Ba2ZrO3 [Immm], (100) surface / r²SCAN+rVV10 / surface energy γ: 0.84 J/m²
PbSc16Ge15O56 [R-3m] / r2SCAN meta-GGA / net magnetization: 0.00 Bohr magnetons per atom
thorium nickel germanide Th₃Ni₄Ge₄ [Immm] / r2SCAN meta-GGA / bulk modulus B0: 132 GPa
ordered Sn₀.₂₅Ge₀.₇₅O₂ [P3₂21], element: O / r²SCAN, with a core hole / mean EB(O 1s) with the core hole included: 528.56 eV / span of 1s XPS binding energies over all oxygen sites: 0.32 eV
Sr₂GeO₄ (strontium orthogermanate) [P2₁/c], (1 0 1̄) facet / r2SCAN meta-GGA / ionization potential (IP): 5.76 eV
intermetallic V₄CrRu [P3m1] / r2SCAN meta-GGA / net magnetization: 0.00 Bohr magnetons per atom
raspite-type PWO / a fit to the RPA's screening (on r²SCAN's bands) / inverse screening radius: 1.31 Å⁻¹
magnesium zinc nickel oxide Mg₁₇Zn₉NiO₂₇ [R3m], (112̄3) facet / r2SCAN meta-GGA (remark: perhaps lowered by a distortion) / surface energy γ: 2.04 J/m²
cubic antiperovskite Mg₃AsN / r²SCAN+rVV10 / shear elastic modulus: 82 GPa / Young's modulus E: 192 GPa
β-V2O5 [P21/m] / r²SCAN+rVV10 / bulk modulus B0: 66 GPa; vs measured: V2O5 (Pmmn): bulk modulus 50 GPa
Sc2GaTe [Cmcm] / r²SCAN+rVV10 / lowest E_f (antisite pair): 1.24 eV
ZnS (zinc sulphide) [P6₂22] / r²SCAN+rVV10 / net magnetization: 0.00 Bohr magnetons per atom
intermetallic Co₂VSn [Fm3̄m], non-spin-polarized / r2SCAN meta-GGA / volume: 13.1 Å³ per atom; vs measured: Co2VSn (Fm-3m): volume 13.46 Å³/atom (diffraction)
ordered SiTe₀.₈₇₅S₀.₁₂₅ [P1̄] / r²SCAN+D4 / bulk modulus B0: 21 GPa
calcite-type ferric borate / r2SCAN meta-GGA / volume: 8.9 Å³ per atom; vs measured: volume 8.95 Å³/atom (diffraction)
scandium lead carbide Sc₃PbC [Pm3̄m] / r2SCAN meta-GGA / volume: 18.8 Å³ per atom
intermetallic ThZn₂ (101̄2) [P6/mmm] / r²SCAN+rVV10 / work function: 3.47 eV
intermetallic Ti₂NbGa (0 1 0) [Cmcm] / r2SCAN meta-GGA / work function: 4.54 eV
WZ indium(III) phosphide, F interstitial / the study of a defect (r²SCAN+rVV10, against HSE06's band edges) / formation energy of the defect with the Fermi level at mid-gap, under growth conditions that favour it: 0.81 eV / ΔEf of the interstitial (EF at mid-gap, μ of the pure element): -2.74 eV
iridium silicide Ir₂Si [Pnma] / DFT (PBEsol) / bulk modulus B0: 309 GPa
ZnMnGeO₄ [P4₃22] / r²SCAN+U+rVV10 / volume: 10.7 Å³ per atom
tellurantimony (antimony(III) telluride) / HSE06 hybrid DFT / calculated minimum direct band gap: 0.48 eV
rutile titania / r2SCAN meta-GGA / E_f: -3.31 eV atom⁻¹; vs measured: formation enthalpy -944 kJ/mol (rutile, 298 K)
GaAlAsP [R3m] / r2SCAN meta-GGA / shear elastic modulus: 50 GPa / Young's modulus E: 124 GPa